Crystal; Space group; System; Functional; Remark; Result; lab value
beta-cristobalite SiO₂; I4̄2d; -; SCAN+rVV10; -; mean atomic volume 14.6 A^3/atom; SiO2 (P3221): volume = 12.58 Å³/atom (298 K, diffraction)
SiGeC₃; Cm; -; r2SCAN; -; "directionally averaged hole effective mass (harmonic mean) 0.317 m₀; highest Gamma-point phonon wavenumber of the calculated cell 950.9 cm^-1"; -
CaV₂PdO₈; P3̄; lattice parameters set to BaV₂PdO₈ values; r2SCAN; -; theoretical lowest direct band-gap energy E_dir 2.226 eV; -
Zn₅S₃Te₂; C2; -; PBEsol; -; static dielectric constant ε0 10.5; -
SrInAlSe₄; P4/nbm; -; r2SCAN; -; mean atomic volume 29.0 A^3/atom; -
Y2SiMoO8; I-4; -; PBEsol; -; formation energy -3.00 eV per atom; -
FrTl2NbSe2S2; Fmm2; -; r²SCAN+D3(BJ)-ATM; -; mean atomic volume 32.8 A^3/atom; -
In2Al2PAs3; P3m1; -; PBEsol; -; lowest optical-branch frequency at the BZ center (negative for an imaginary mode) 39.77 cm^-1; -
Ga₂Al₂BSb₅; R3m; -; MS0; doubtful: it includes the strain energy of another functional's geometry; formation energy 0.02 eV per atom; -
Al8Si; I4/mmm; -; OFR2; doubtful: it includes the strain energy of another functional's geometry; formation energy 0.06 eV per atom; -
Cs2HfCl4Br2; I4/mmm; -; r²SCAN+D3(BJ)-ATM; -; mean atomic volume 32.6 A^3/atom; -
KHSe; R3m; -; PBEsol; -; "directionally averaged hole effective mass (harmonic mean) 0.750 m₀; C11 24.70 GPa; C12 14.42 GPa; C13 9.27 GPa; C33 18.18 GPa"; -
LiMgPtAs; F-43m; -; rev-vdW-DF2; -; mean atomic volume 15.5 A^3/atom; -
ZnMoO₄; I4₁/a; at 4 GPa; PBEsol; without LO-TO splitting; highest phonon wavenumber at q = 0 (without LO–TO splitting) 849 cm^-1; ZnMoO4 (P2/c) at ambient pressure: highest zone-centre phonon = 878 cm⁻¹ (powder, FT-Raman)
CdHOBr; P6₃mc; -; PBEsol; -; static dielectric constant ε0 9.7; -
WMoIrCo; Pmmm; -; r2SCAN; without LO-TO splitting; highest phonon wavenumber at q = 0 (without LO–TO splitting) 227 cm^-1; -
CaBa₄Se₃S₂; Cm; -; r2SCAN; doubtful; electron effective mass 0.44 m₀; -
NaScS₂; R3m; -; M06-SX; -; theoretical E_gap 3.12 eV; -
Rb₂CuAuO₄; Amm2; -; HSE06; -; mean interatomic distance between gold and its 4 nearest neighbouring atoms 1.986 angstrom; -
Te; P3121; -0.5% uniaxial strain along [0001]; PBEsol; doubtful: it relaxed to a cell whose proportions differ from the given one's by over 8%; lowest optical-branch frequency at the BZ center (negative for an imaginary mode) 81.95 cm^-1; -
Ca2Cu4Te3Se; Cm; at 6 GPa; HSE06; -; theoretical lowest direct band-gap energy E_dir 1.786 eV; -
RbLiCdO₂; C2/m; (001)-plane biaxial strain: +3%; HSE06; -; theoretical E_gap 2.54 eV; -
corundum-type Ga₂O₃; -; -; r2SCAN; -; "a-axis length 4.985 angstrom; length of lattice vector c 13.44 angstrom; density 6.457 g/cm3; mean nearest-neighbor separation 1.925 angstrom; shortest center-to-vertex distance in the O coordination polyhedron 1.925 angstrom; longest O–X distance (X = first-shell neighbor) 2.073 angstrom"; a = 4.982, c = 13.439 Å (corundum), density = 6.44 g/cm³ (corundum, calculated from unit cell)
W₃MoSe₈; P6̄m2; (0001)-plane biaxial strain: -2.4%; TASK; -; theoretical E_gap 1.39 eV; -